DFT results

crystal & symmetry & system & method & remark & result & experiment \\
\hline
lead oxalate & P-1 & (001) in-plane biaxial strain of +1%, no out-of-plane cell relaxation & rev-vdW-DF2 & - & strain energy Es 0.279 meV/atom; average of the two in-plane principal stresses (tension taken as positive) 0.791 GPa & - \\
ordered Sn0.125Si0.875C & Pm & strained +4.5% in shear between [010] and [001] & PBEsol & - & calculated minimum direct band gap 1.470 eV & - \\
NbTeSe & - & freestanding sheet & MACE-MPA-0 (machine-learned potential) & - & ΔEf -0.64 eV/atom & - \\
Mg2LaTaO6 & R-3 & +2% equibiaxial strain in (0001) & PBEsol & - & unit-cell edge length a 5.678 Å; cell length c 14.09 Å; density ρ 5.882 g/cc; mean nearest-neighbor separation 2.061 Å; min. La–1NN distance 2.421 Å; largest La–ligand distance in the first coordination shell 2.421 Å & - \\
AgS & F-43m & - & LDA & - & cell volume per atom 21.1 Å³ per atom & - \\
β-SnS & Cmcm & - & HSE06 & - & calculated minimum direct band gap 1.147 eV & SnS (α, orthorhombic): smallest direct gap 1.3 eV \\
Ni3Sn & R-3m & using the Ni3Fe cell parameters & LDA & - & calculated energy gap 0.00 eV & unstrained Ni3Sn (P63/mmc): band gap 0 eV (metallic, no gap) \\
TiSiC2 & P3m1 & - & PET-MAD-S 1.6 (machine-learned potential) & - & cell volume per atom 11.7 Å³ per atom & - \\
ZrNb4CrN6 & P3m1 & - & PET-OMat-S (machine-learned potential) & without LO-TO splitting & top zone-centre optical mode 560 cm^-1 & - \\
MgCd4ZnS6 & P3m1 & -1.2% biaxial strain in the (10-10) plane & PET-MAD-S 1.6 (machine-learned potential) & - & cell volume per atom 23.7 Å³ per atom & - \\
Co5Pd2 & C2/m & +3% biaxial strain in the (100) plane & LDA (VWN) & - & magnetic moment 1.30 μB/atom & - \\
CdZnIn4O8 & F-43m & - & PBEsol & - & calculated minimum direct band gap 1.102 eV & - \\
LiAu2Sb2 & I4/mmm & - & PBEsol & - & average DOS within approximately ±0.2 eV of the Fermi level 0.284 states/eV per atom & - \\
calcium thioaluminate & - & freestanding sheet & PBEsol & - & valence band maximum below the vacuum level 5.35 eV & - \\
cobalt titanate & R-3 & -1.5% equibiaxial strain in (10-10) & rigid-ion Morse (force field) & - & cell volume per atom 10.4 Å³ per atom & unstrained CoTiO3 (R-3): volume 10.31 Å³/atom (diffraction) \\
SnO & Cmc21 & - & HSE06@PBE & - & calculated minimum direct band gap 2.394 eV & SnO (P4/nmm): smallest direct gap 2.5 eV \\
Mo4SeTe7 & Pm & +3% biaxial strain in the (001) plane, other dimensions held & HSE06@PBE & - & calculated energy gap 0.88 eV & - \\
baddeleyite-type hafnium oxide & - & -1.5% equibiaxial strain in (100) & PBE & - & strain energy Es 7.144 meV/atom; average of the two in-plane principal stresses (tension taken as positive) -6.321 GPa & - \\
LaAuSi & I41md & - & SevenNet-0 (machine-learned potential) & - & elastic stiffness coefficient c44 20.81 GPa; VRH Poisson's ratio 0.392; longitudinal sound velocity vl (polycrystalline) 3.692 km/s; transverse sound velocity vt of the polycrystalline aggregate 1.556 km/s; Debye temperature from elastic wave velocities 182.9 K & - \\
Li4Pt2AgAl & R-3m & - & PBEsol & - & density ρ 8.742 g/cc; mean nearest-neighbor separation 2.526 Å; unit-cell edge length a 4.194 Å; cell length c 20.68 Å; Pt-site bond length averaged over the 14 nearest neighbours 2.750 Å & - \\
Mg7SeSTe5 & Cm & - & PET-MAD-S 1.6 (machine-learned potential) & - & compression modulus 39 GPa & - \\
tausonite (strontium titanate) & - & - & rSCAN & - & calculated energy gap 2.22 eV & band gap 3.2 eV (298 K) \\
HfNbC2 & P4/mmm & +3% equibiaxial strain in (001) & PBE & - & cell volume per atom 12.3 Å³ per atom & - \\
Pb2TiMoO6 & Fm-3m & - & r²SCAN & doubtful: it includes the strain energy of another functional's geometry & ΔEf -2.14 eV/atom & - \\